We ran GGA-PBEsol on alpha-cristobalite-like CO₂ and found that its calculated bandgap is 6.33 eV.
When Ti₂Ta₂Co₅Ni (space group P4/mmm) is calculated with WC, the calculated bandgap is 0.00 eV.
When ZrSi3O8 (space group C2) is calculated with HSE06@PBE, the calculated bandgap is 6.97 eV.
We ran GGA-PBEsol on Sn4S5Se3 (space group Cm) (-1.2% uniaxial strain along [010]) and found that its calculated bandgap is 0.42 eV. As measured, unstrained SnS1.25Se0.75 (alloy, P-3m1) has an optical gap of 1.71 eV (300 K, piezoreflectance).
When InB₅N₆ (space group P6̄2m) is calculated with HSE, the calculated bandgap is 4.42 eV.
When a two-dimensional crystal of HfPtSe₂Te₂ is calculated with GGA-PBEsol (remark: doubtful: the gap is so narrow that the bands may be crossed or inverted), the calculated bandgap is 0.08 eV.
When NaCl-type AgI ((001)-plane biaxial strain: -0.8%) is calculated with GGA-PBEsol, the calculated bandgap is 0.28 eV. Measurements on unstrained AgI (cubic) find a band gap of 2.8 eV.
We ran rSCAN on ordered Hg₀.₅Zn₀.₅Te (space group R3m) and found that its calculated bandgap is 0.43 eV.
When Pt₂Ag₂AlAs (space group P4mm) ((100)-plane biaxial strain: +1%) is calculated with LAK, the calculated bandgap is 0.00 eV.
We ran GGA-PBE on Hf₂ZrNbO₈ (space group Amm2) (+1.5% [100] uniaxial strain) and found that its calculated bandgap is 0.00 eV.
When Ca₂TiSiO₆ (space group P4/mmm) is calculated with GGA-PBE, the calculated bandgap is 2.19 eV.
We ran GW (G₀W₀@PBE) on AlBN₂ (space group Pmma) (at 4.5 GPa) and found that its calculated bandgap is 3.44 eV.
We ran PW91 on PdAu₂In₃ (space group P3m1) and found that its calculated bandgap is 0.00 eV.
We ran vdW-DF2 on FeCl₂ (space group R3̄m) (under biaxial strain of +1.5% in the (0001) plane, other dimensions fixed) and found that its calculated bandgap is 0.00 eV.
When ilmenite NaSbO₃ (space group R3̄) is calculated with r²SCAN, the calculated bandgap is 3.56 eV. Experiment gives it a band gap of 3.6 eV (ilmenite).
When Mn₂Co₄SnSb (space group R3̄m) is calculated with DFT-LDA, the calculated bandgap is 0.00 eV.
We ran GGA-PBEsol on PbAl₂ZrO₆ (space group R32) and found that its calculated bandgap is 2.10 eV.
When alpha-CdIn₂Se₄ (ε = -3.6% along [100], all other strain components zero) is calculated with PBE0, the calculated bandgap is 2.50 eV. In experiments on unstrained CdIn2Se4 (α, P-42m), the band gap is 1.55 eV (indirect, photoconductivity).
When Pb₂SnSeTe₂ (space group Imm2) ((010)-plane biaxial strain: -0.8%) is calculated with WC, the calculated bandgap is 0.17 eV.
We ran GGA-PBEsol on MgGe₂SnTe₅ (space group P3m1) (-1.5% [0001] uniaxial strain) and found that its calculated bandgap is 0.00 eV.
We ran WC on AgFeO₂ (space group R3̄m) (+3% [11̄00] uniaxial strain) and found that its calculated bandgap is 0.00 eV. Experiment gives unstrained AgFeO2 (3-layer polytype, R-3m) an optical gap of 1.82 eV (powder, diffuse reflectance).
We ran PBEsol0 on ScInGaN₃ (space group C2/c) and found that its calculated bandgap is 3.28 eV.
We ran HSE on matlockite (PbFCl) and found that its calculated bandgap is 4.54 eV. When it is measured, the band gap is 5.2 eV (single crystal, reflection spectroscopy).
We ran GW (G₀W₀@PBE) on wurtzite ZnS and found that its calculated bandgap is 3.44 eV. When it is measured, the band gap is 3.91 eV (2H, 2 K, gap at Gamma).
We ran GW (G₀W₀@PBE) on NaSbTe₂ (space group P3m1) and found that its calculated bandgap is 0.61 eV. Experimentally, NaSbTe2 (alloy, Fm-3m) has a band gap of 0.47 eV.
We ran rSCAN on AgGaV₂O₆ (space group P4/mmm) (with the lattice vectors of AgInV₂O₆) and found that its calculated bandgap is 0.00 eV.
When α-Cr₂O₃ (-2.25% [0001] uniaxial strain) is calculated with GGA-PBEsol (remark: doubtful: the k-points may have missed a band edge, or a crossing of bands), the calculated bandgap is 1.43 eV. As measured, unstrained Cr2O3 (R-3c) has a band gap of 3.4 eV.
When HfSiO₄ (space group I4₁md) is calculated with HSE06@PBE, the calculated bandgap is 5.36 eV. As measured, HfSiO4 (amorphous) has a band gap of 6.0 eV.
When GaScO₃ (space group Cm) (with the lattice vectors of GaAlO₃) is calculated with GGA-PBE, the calculated bandgap is 3.52 eV.
When Ba3SnI8 (space group P3m1) is calculated with HSE06@PBE, the calculated bandgap is 2.27 eV.
When YScO₃ (space group P3m1) is calculated with HSE, the calculated bandgap is 5.28 eV. Experimentally, YScO3 (amorphous) has a band gap of 6.0 eV (film).
We ran HSEsol on ZnSnO3 (space group P2/c) (-2% biaxial strain in the (001) plane) and found that its calculated bandgap is 0.91 eV. When ZnSnO3 (phase not stated) is measured, the band gap is 3.5 eV (1e+20 carriers per cm³).